Cs6Dy21S34Cl (C2/m) by r²SCAN+rVV10 -> volume 27.3 Å³ per atom; vs experiment: volume 27.45 Å³/atom (293 K, diffraction)
Ag6Au5Sb (silver gold antimonide) (#71) by r²SCAN -> volume 18.0 Å³ per atom
quadruple perovskite PrCu3Mn4O12 (Im-3) by r²SCAN+U -> volume 9.8 Å³ per atom
C11H8Cl2N2OS (#2) by r²SCAN+rVV10 -> volume 11.3 Å³ per atom
intermetallic YRuSn (#189) by r²SCAN -> volume 21.0 Å³ per atom
Zr2TeSe2 (#71) by r²SCAN+rVV10 -> volume 24.9 Å³ per atom
Mg2Pd5Bi (I4/mmm) by r²SCAN -> volume 16.4 Å³ per atom
intermetallic La3HfBi5 (#193) by r²SCAN+rVV10 -> volume 30.1 Å³ per atom; vs experiment: volume 29.77 Å³/atom (293 K, diffraction)
Tl2AgCuCl4 (thallium silver copper chloride) (#121) by r²SCAN+rVV10 -> volume 23.8 Å³ per atom
CuPdPtS4 (copper palladium platinum sulfide) (#74) by r²SCAN -> volume 17.7 Å³ per atom
intermetallic Ca4LaAg2 (#11) by r²SCAN -> volume 33.0 Å³ per atom
GdBi2O4At (#123) by r²SCAN -> volume 19.2 Å³ per atom
Rb2CuVSe4 (rubidium copper vanadium selenide) (#70) by r²SCAN+rVV10 -> volume 28.7 Å³ per atom
ordered PbTe0.75S0.25 (#123) by r²SCAN+rVV10 -> volume 32.4 Å³ per atom
intermetallic Ba3Zn2Ga (#15) by r²SCAN -> volume 34.5 Å³ per atom
intermetallic BaMg4Ag2 (#166) by r²SCAN -> volume 26.1 Å³ per atom
C15H14O6 (P21) by r²SCAN+rVV10 -> volume 8.8 Å³ per atom
Sr2NiHfS5 (strontium nickel hafnium sulfide) (#36) by r²SCAN -> volume 22.5 Å³ per atom
FePa4O10 (I4/m) by r²SCAN -> volume 12.9 Å³ per atom
AgPtTeO6 (#15) by r²SCAN -> volume 12.6 Å³ per atom
K6MgS4 (potassium magnesium sulfide) (#186) by r²SCAN+rVV10 -> volume 29.1 Å³ per atom
Cs2MgNiCl6 (P-3m1) by r²SCAN+U+rVV10 -> volume 26.6 Å³ per atom
intermetallic Zr2Au3Ga (#25) by r²SCAN -> volume 18.4 Å³ per atom
Ba3U2P2O5 (#139) by r²SCAN -> volume 21.2 Å³ per atom